Formula	Symmetry	System	Theory	Calculated band gap [eV]	expt.
Al4Zr3C6	R-3m	-	MS2	0.0	-
molybdenum(VI) oxide	Cmcm	[010] axis strained by +1%, remaining dimensions unchanged	LAK	0.5	unstrained MoO3 (orthorhombic alpha-MoO3, Pnma): band gap 3.2 eV